{"formula": "rhombohedral scandium(III) oxide", "sg": "R3m, rhombohedral", "xc": "PBEsol", "average volume per atom [Å³ per atom]": 12.1, "experimental value": "Sc2O3 (Ia-3): volume 11.92 Å³/atom (diffraction)"}
{"formula": "cubic HgZn2Sn", "sg": "F-43m, cubic", "xc": "PBEsol", "average volume per atom [Å³ per atom]": 20.3}
{"formula": "Ba2ScNbO6", "sg": "Pmm2", "xc": "PBEsol", "average volume per atom [Å³ per atom]": 13.9}
{"formula": "orthorhombic Mg2Zn3O5", "sg": "Imm2, orthorhombic", "case": "+2.4% biaxial strain in the (010) plane", "xc": "PBEsol", "average volume per atom [Å³ per atom]": 12.2}
{"formula": "tetragonal K4PtNiH4", "sg": "P4/mmm, tetragonal", "case": "-1% uniaxial strain along [110]", "xc": "PBE", "average volume per atom [Å³ per atom]": 20.5}
{"formula": "monoclinic Au3CuSn4", "sg": "C2/m, monoclinic", "xc": "PET-OMAD-S (machine-learned potential)", "average volume per atom [Å³ per atom]": 21.4}
{"formula": "tetragonal LaRu2P2", "sg": "I4/mmm, tetragonal", "xc": "r2SCAN", "average volume per atom [Å³ per atom]": 17.8}
{"formula": "trigonal Rb4TiPtBr12", "sg": "P-3m1, trigonal", "xc": "PET-MAD-S 1.6+D3(BJ) (machine-learned potential)", "average volume per atom [Å³ per atom]": 31.3}
{"formula": "tetragonal Fe4CoPt3", "sg": "I4/mmm, tetragonal", "case": "+1.2% biaxial strain in the (001) plane", "xc": "PET-OMat-S (machine-learned potential)", "average volume per atom [Å³ per atom]": 13.5}
{"formula": "tetragonal SnSi7Ge8", "sg": "P-4m2, tetragonal", "xc": "GFN1-xTB (tight binding)", "average volume per atom [Å³ per atom]": 23.7}
{"formula": "EuAl2S4", "sg": "Cccm", "xc": "PBE+U", "average volume per atom [Å³ per atom]": 23.8}
{"formula": "orthorhombic CoNi3Si4", "sg": "Pmc21, orthorhombic", "xc": "GFN1-xTB (tight binding)", "remark": "doubtful: it relaxed to a cell whose proportions differ from the given one's by over 8%", "average volume per atom [Å³ per atom]": 13.4}
{"formula": "D019 V3Sn", "case": "at 2 GPa", "xc": "PBEsol", "average volume per atom [Å³ per atom]": 14.8, "experimental value": "V3Sn (P63/mmc) at ambient pressure: volume 15.99 Å³/atom (diffraction)"}
{"formula": "YNi2B2C", "sg": "I4/mmm", "case": "+3% biaxial strain in the (110) plane", "xc": "MACE-MPA-0 (machine-learned potential)", "average volume per atom [Å³ per atom]": 11.3}
{"formula": "ZrMoC2", "sg": "P4/mmm", "case": "+1.5% biaxial strain in the (001) plane", "xc": "PBEsol", "average volume per atom [Å³ per atom]": 11.5}
{"formula": "HfZr7N8", "sg": "I4/mmm", "case": "+2% uniaxial strain along [100]", "xc": "PBE", "average volume per atom [Å³ per atom]": 12.2}
{"formula": "tetragonal LuSc2AlN4", "sg": "I4/mmm, tetragonal", "case": "at 6 GPa", "xc": "SevenNet-0 (machine-learned potential)", "average volume per atom [Å³ per atom]": 11.1}
{"formula": "tetragonal KNi2Se2", "sg": "I4/mmm, tetragonal", "case": "at 1.5 GPa", "xc": "SevenNet-l3i5 (machine-learned potential)", "average volume per atom [Å³ per atom]": 19.4, "experimental value": "KNi2Se2 (I4/mmm) at ambient pressure: volume 20.49 Å³/atom (300 K, diffraction)"}
{"formula": "AuCu3-type YIn3", "sg": "Pm-3m, cubic", "xc": "MACE-MPA-0 (machine-learned potential)", "average volume per atom [Å³ per atom]": 25.1, "experimental value": "volume 24.33 Å³/atom (diffraction)"}
{"formula": "trigonal Ga4TeSeS2", "sg": "P3m1, trigonal", "case": "+0.8% biaxial strain in the (0001) plane", "xc": "PBE+D3(BJ)", "average volume per atom [Å³ per atom]": 24.7}
{"formula": "WSTe", "sg": "P-6m2", "xc": "r2SCAN+rVV10", "average volume per atom [Å³ per atom]": 21.5}
{"formula": "zinc-blende SiGe", "sg": "F-43m", "case": "+2.4% biaxial strain in the (110) plane", "xc": "Tersoff (force field)", "average volume per atom [Å³ per atom]": 22.0}
{"formula": "orthorhombic Ag3Ni3Sn2", "sg": "Pmm2, orthorhombic", "xc": "PET-OMat-S (machine-learned potential)", "average volume per atom [Å³ per atom]": 16.0}
{"formula": "trigonal CdZn5S6", "sg": "P3m1, trigonal", "case": "+1% biaxial strain in the (0001) plane", "xc": "PBE", "average volume per atom [Å³ per atom]": 21.4}